Computed values

At the GGA-PBE level, orthorhombic Mn7FeNi8 (Fmmm, no. 69) (-0.5% uniaxial strain along [100]) shows a magnetic moment per atom of 2.15 μ_B/atom.
At the GGA-PBE level, CeLaCo2Si2 (P4mm) (-1% biaxial strain in the (001) plane) shows a magnetic moment per atom of 0.23 μ_B/atom.
According to r²SCAN, monoclinic ordered MnGa0.6Al0.4 (C2/m, no. 12) (spins ferromagnetic) has a magnetic moment per atom of 1.37 μ_B/atom.
According to LDA, trigonal WVS2Se2 (P3m1, no. 156) (+2.4% biaxial strain in the (0001) plane, other dimensions held) has a magnetic moment per atom of 0.09 μ_B/atom.
At the r²SCAN level, tetragonal SrMn2BiO6 (I4mm, no. 107) (-3.6% uniaxial strain along [100]) shows a magnetic moment per atom of 0.70 μ_B/atom.
At the GGA-PBEsol level, monoclinic AuFeTe2 (Cm, no. 8) (+1.5% uniaxial strain along [100]) shows a magnetic moment per atom of 0.00 μ_B/atom.
According to LAK, orthorhombic Sb2RuFeO6 (Pmm2, no. 25) (remark: doubtful) has a magnetic moment per atom of 0.33 μ_B/atom.
At the HSE level, magnetite (Fe3O4) shows a magnetic moment per atom of 0.57 μ_B/atom. In experiments on it, the saturation moment per atom is 0.586 μB (magnetite, 0 K).
According to WC, monoclinic V3Co4NiSi4 (Pm, no. 6) has a magnetic moment per atom of 0.15 μ_B/atom.
At the LDA (VWN) level, orthorhombic Li3FeN2 (Ibam, no. 72) (at 12 GPa) shows a magnetic moment per atom of 0.02 μ_B/atom.
According to r²SCAN, tetragonal LuMn2O4 (I4_1/a, no. 88) has a magnetic moment per atom of 0.00 μ_B/atom.
According to GGA-PBEsol, monoclinic Fe3Co3Pd2Ni4 (Cm, no. 8) (+1.2% uniaxial strain along [100]) has a magnetic moment per atom of 1.35 μ_B/atom.
At the r²SCAN level, orthorhombic KFeVF6 (Imma, no. 74) shows a magnetic moment per atom of 0.00 μ_B/atom.
At the LDA+U level, ErRh3C (Pm-3m) shows a magnetic moment per atom of 0.60 μ_B/atom.
At the PW91 level, tetragonal PtFe3 (P4/mmm, no. 123) (on the lattice of MnFe3) shows a magnetic moment per atom of 1.64 μ_B/atom. Experimentally, unstrained Fe0.75Pt0.25 (Pm-3m) has a saturation moment per atom of 2.15 μB.
At the GGA-PBEsol level, tetragonal TiTaO4 (P-42_1m, no. 113) shows a magnetic moment per atom of 0.14 μ_B/atom.
At the r²SCAN level, NaMnVF6 (P42nm) (-0.5% biaxial strain in the (001) plane) shows a magnetic moment per atom of 0.78 μ_B/atom.
At the revPBE level, cubic Mg2VO4 (Fd-3m, no. 227) (spins alternating (001) planes) shows a magnetic moment per atom of 0.00 μ_B/atom.
At the GGA-PBE level, monoclinic Ru2FeNi (C2/m, no. 12) (-2.4% biaxial strain in the (001) plane) shows a magnetic moment per atom of 0.51 μ_B/atom.
At the vdW-DF2 level, cubic SrCaScIrO6 (F-43m, no. 216) shows a magnetic moment per atom of 0.00 μ_B/atom.
At the LDA (VWN) level, cubic LuTmIn2 (Fm-3m, no. 225) shows a magnetic moment per atom of 0.29 μ_B/atom.
According to GGA-PBEsol, orthorhombic Ni4ZnO5 (Immm, no. 71) has a magnetic moment per atom of 0.56 μ_B/atom.
According to PBE+U, orthorhombic NaLi2VO4 (Pmn2_1, no. 31) has a magnetic moment per atom of 0.00 μ_B/atom.
According to revTPSS, tetragonal Sr2Fe2OS2F2 (I4/mmm, no. 139) (+1% uniaxial strain along [100]) has a magnetic moment per atom of 0.88 μ_B/atom.